DFT results

At the HSE06 hybrid DFT level, Fr2Na3Cl5 (C2/m) shows a mean atomic volume of 31.8 Å³ per atom. At the r2SCAN meta-GGA level, CsGaAsH (P3m1) shows a mean atomic volume of 24.6 Å³ per atom. According to DFT-LDA, AgAlO2 (I-42d) has a mean atomic volume of 12.1 Å³ per atom. Experimentally, AgAlO2 (P63/mmc) has a volume of 11.09 Å³/atom (diffraction). At the PBEsol+D3(BJ) level, GaAlP₂ (P-4m2) (at 4.5 GPa) shows a mean atomic volume of 19.2 Å³ per atom. At the r2SCAN+D4 level, BaGa₂Te₄ (Cccm) shows a mean atomic volume of 35.3 Å³ per atom. According to HSE06 hybrid DFT, PbSnTeSe (P2₁/m) has a mean atomic volume of 30.8 Å³ per atom. According to SCAN+rVV10, Ga3SbN3As (P3m1) has a mean atomic volume of 14.6 Å³ per atom. At the r2SCAN0 level, K₄IBrCl₂F₄ (Amm2) shows a mean atomic volume of 24.1 Å³ per atom.